Simulation summary

Compound	Symmetry	System	experiment	Theory	Remark	Volume [Å³/atom]
InS	C2/m	(010) biaxial strain, ε = +2%	unstrained InS (Pnnm): volume 23.29 Å³/atom (diffraction)	PBE+D3(BJ)	-	23.6
Fe₂Co₅	I4/mmm	(001) biaxial strain, ε = -0.5%	-	r2SCAN	doubtful	11.1
SrCd2P2	P-3m1	at 6 GPa	-	PBEsol	-	21.4
calcite-type InBO3	R-3c	-4.5% biaxial strain in the (10-10) plane	unstrained InBO3 (R-3c): volume 10.36 Å³/atom (296 K, diffraction)	PBEsol	-	10.0